Computed values

* Ba<sub>2</sub>BO<sub>3</sub>Cl in P-3m1, #164: LAK calculated VBM–CBM gap 3.50 eV
* CsHS (cesium hydrosulfide) in P2<sub>1</sub>/m, #11: HSE06 hybrid DFT calculated VBM–CBM gap 4.23 eV
* ZnNi<sub>2</sub>In in P6<sub>3</sub>/mmc, #194: HSE12 calculated VBM–CBM gap 0.00 eV
* Bi<sub>2</sub>Te<sub>2</sub>O<sub>7</sub> in C2/m, #12, -2% axial strain in the [100] direction: HSE06 hybrid DFT calculated VBM–CBM gap 3.52 eV
* CaNb<sub>2</sub>O<sub>6</sub> (calcium metaniobate) in C2/m, #12, under biaxial strain of -1% in the (001) plane: HSE06 hybrid DFT calculated VBM–CBM gap 5.40 eV
* GaS in R-3m: HSE06+D3(BJ) calculated VBM–CBM gap 2.43 eV; vs measured: GaS (3-layer polytype, R-3m): band gap = 2.55 eV (film, room-temperature photoluminescence)
* TaNbPt<sub>2</sub>Au<sub>8</sub> in C2/m, #12, constrained to the TaNbPt<sub>2</sub>Pd<sub>8</sub> lattice: SG4 calculated VBM–CBM gap 0.00 eV
* LiYPtSn in F-43m, #216: DFT (PBEsol) calculated VBM–CBM gap 0.76 eV
* ScInAlN<sub>3</sub> in P3m1, #156: HSE06 hybrid DFT calculated VBM–CBM gap 2.87 eV
* Ni2GeO4 in Fd-3m: r2SCAN meta-GGA calculated VBM–CBM gap 2.21 eV
* BiIn2SbTe6 in Pm, +1.5% biaxial strain in the (001) plane: HSE06+D3(BJ) calculated VBM–CBM gap 0.47 eV
* LiIrS<sub>2</sub> in R-3m, #166: SCAN calculated VBM–CBM gap 1.43 eV
* ZrWN in P31m, #157, constrained to the TiWN lattice: r2SCAN+rVV10 calculated VBM–CBM gap 0.00 eV
* BeZnHgTe3 in Cc: r2SCAN meta-GGA calculated VBM–CBM gap 1.47 eV
* HfPtZnCu in I-4m2: r2SCAN meta-GGA calculated VBM–CBM gap 0.00 eV
* KBrCl<sub>2</sub> in R-3m, #166: LDA (VWN) calculated VBM–CBM gap 2.05 eV
* MnNi<sub>3</sub>S<sub>4</sub> in P-43m, #215, under biaxial strain of -0.75% in the (110) plane: r2SCAN meta-GGA calculated VBM–CBM gap 0.00 eV
* Zr<sub>2</sub>Te<sub>3</sub>SeCl<sub>4</sub> in Cm, #8, shear strain of +1.5% between the [100] and [010] directions: HSE06 hybrid DFT (remark: doubtful: two programs disagree under PBEsol) calculated VBM–CBM gap 1.74 eV
* SrMgAg2In2 in P-3m1, +4.5% shear strain between [1-100] and [0001]: DFT (PBEsol) calculated VBM–CBM gap 0.00 eV
* MgCdZnS<sub>3</sub> in P3m1, #156, under biaxial strain of -3.6% in the (0001) plane: DFT-LDA calculated VBM–CBM gap 1.42 eV
* VCr in Pm-3m, #221: HSE06 hybrid DFT calculated VBM–CBM gap 0.00 eV
* InSn in Pm-3m, #221: r2SCAN meta-GGA calculated VBM–CBM gap 0.00 eV; vs measured: InSn (phase not stated): band gap = 0 eV (a metal, no gap)
* BaMgSF<sub>2</sub> in P4mm, #99: MN12-SX calculated VBM–CBM gap 3.95 eV
* PtInF<sub>6</sub> in C2/m, #12: HSE06 hybrid DFT calculated VBM–CBM gap 0.00 eV